First-principles data

Compound	Space group	System	lab value	Method	Remark	Work function φ [eV]
aluminum (Al)	I4/mmm	(110) facet, d_slab = 10.0 Å	Al (fcc, Fm-3m): work function = 4.06 eV ((110) face)	r2SCAN meta-GGA	-	4.39
AsPd3Se	C2/m	(100) facet, d_slab = 15.3 Å	-	HSEsol	-	4.99
Bi2Sb2Se3Te3	-	neutral antimony on the tellurium site (3-fold site) in a sheet, 20-site supercell	-	DFT (PBEsol)	doubtful	5.17
Al2Rh	P-62m	(10-10) facet, d_slab = 12.3 Å	-	r²SCAN+SOC	-	4.65
Ag2Cu3	-	(101) slab, thickness ≈ 8 Å, Ti substituted for the outermost Ag	-	vdW-DF-cx	-	3.78
gold (Au)	R-3m	(0001) facet, d_slab = 21.4 Å	Au (Fm-3m): work function = 5.31 eV (photoelectric)	HSE06 hybrid DFT	-	5.15
In2Sc3Se6	-	(010) slab, thickness ≈ 12 Å, indices referred to the ordered cell, Ga substituted for the outermost In	-	r2SCAN meta-GGA	-	5.13
MgNbZn2	P4/mmm	(110) facet, d_slab = 4.1 Å	-	HSE06 hybrid DFT	-	3.50
La3Cu2	I4/mmm	(101) surface, 3.6 Å film	-	r2SCAN meta-GGA	-	2.65
PtV11	Immm	(001) facet, d_slab = 12.4 Å	-	HSE06 hybrid DFT	-	4.85
Rh2W	I41/amd	(101) facet, d_slab = 7.6 Å	-	DFT-LDA	-	4.92
Hf6NiSe2	P-62m	(10-10) facet, d_slab = 19.0 Å	-	HSE06 hybrid DFT	-	3.85
AuGaZn2	-	(110) slab, with a thickness of about 7 Å	-	DFT (PBEsol)	-	4.49
MgScIr2Ga2	-	(11-20) film, about 9 Å thick, with Ge for the outermost Ga	-	HSE06 hybrid DFT	doubtful	4.42
Al4NiSc2Si2	I4/mmm	(101) facet, d_slab = 7.8 Å	-	HSE06 hybrid DFT	-	4.24
Cu4La3Pt2	-	(001) slab, film thickness ca. 8 Å, Miller–Bravais indices {10-11} in the hexagonal parent, Ag substitution at the outermost Cu positions	-	DFT (PBEsol)	-	3.54
LaPd5Ag2	I4/mmm	(100) surface, 10.4 Å film	-	HSE06 hybrid DFT	-	4.06
LaCu2GaSn	P4/nmm	(100) surface, 6.6 Å film	-	r2SCAN meta-GGA	doubtful: the cells may differ in a second way, such as a distortion that only some of them made, so their differences needn't come from the stated change	3.84
Hf2SiZn	P21/m	(100) facet, d_slab = 9.9 Å	-	r2SCAN meta-GGA	-	4.41
Ga6Mg5Zn	Immm	(001) facet, d_slab = 19.0 Å	-	DFT (PBEsol)	-	3.87
La2Mg3Zn3	R3m	(11-20) facet, d_slab = 7.5 Å	-	WC	-	2.72
HfS6TiZr	-	substitutional chlorine impurity at the sulfur site (next to 2 Hf and 1 Zr) in a sheet, Cl doping level: 8.33%	-	LDA+SOC	doubtful	5.57
La2Cu6P3	P-62m	(10-10) surface, 6.2 Å film	-	DFT-LDA	-	3.12
C5MoTa2Zr2	Imm2	(010) facet, d_slab = 4.5 Å	-	r2SCAN meta-GGA	-	3.02
YRuSn2	Cmcm	(001) surface, 14.7 Å film	-	r2SCAN meta-GGA	-	4.10
CaIn4Zn	-	(110) slab, thickness ≈ 13 Å, indices referred to the ordered cell, Sr substituted for the outermost Ca	-	DFT-LDA	-	3.20
Ir5Rh4	I4/mmm	(001) facet, d_slab = 7.6 Å	-	r²SCAN+SOC	-	5.40
Au2Nb	P6/mmm	(10-10) facet, d_slab = 4.0 Å	-	HSEsol+SOC	-	5.45
Fe2GaNi	I4/mmm	(100) facet, d_slab = 5.2 Å	-	HSE06 hybrid DFT	-	4.27
AsFe3	P63/mmc	(0001) facet, d_slab = 8.4 Å	-	HSE06 hybrid DFT	-	4.43
Bi4S2Sb2Te7	-	substitutional cadmium impurity at the bismuth site (site 2 of 4) in a sheet, Cd doping level: 25%	-	DFT (PBEsol)	doubtful	5.37
Au2LaNi	Cmcm	(010) facet, d_slab = 14.6 Å	-	r²SCAN+rVV10	-	2.71